Simulation summary

## 2H-silver, -2.4% (0001) biaxial strain
PBE results
V/N: 17 A^3/atom
experimental value: unstrained Ag (P63/mmc): volume 17.81 Å³/atom (diffraction)

## CoCuSn2 [Pmn21, no. 31]
PET-OMat-S (machine-learned potential) results
V/N: 17 A^3/atom